First-principles data

[r2SCAN meta-GGA] Na2GeO3 [C2/m]: formation energy = -1.9 eV per atom
[r2SCAN meta-GGA] ZrCu2Cd [Fm-3m]: volume = 16 Å³ per atom
[DD-r2SCANH with spin-orbit coupling] Ba3O2(O2) [P4/nmm]: excess of the least direct gap over the band gap by DD-r2SCANH = 0.30 eV
[r2SCAN+rVV10] GeSbO3(AsO4) [P21]: mean electron effective mass = 0.43 electron masses
[r2SCAN meta-GGA] Ga2(CN2)3 [R-3c]: volume = 11 Å³ per atom
[r2SCAN meta-GGA] double perovskite Ca2CoTaO6, neutral O vacancy: change of the net moment by a vacancy = 2 μB
[r2SCAN meta-GGA] Nb2Re [P-3m1]: net magnetic moment = 0.0 μB per atom
[r2SCAN meta-GGA] NaMnAs [P4/nmm]: largest atomic moment = 3.96 μB, magnetisation = 0.00 T, lead of parallel spins over the best other order = -461 meV per magnetic atom [measured: ordered moment 4.01 μB (for Mn, at 14 K, by neutron diffraction)]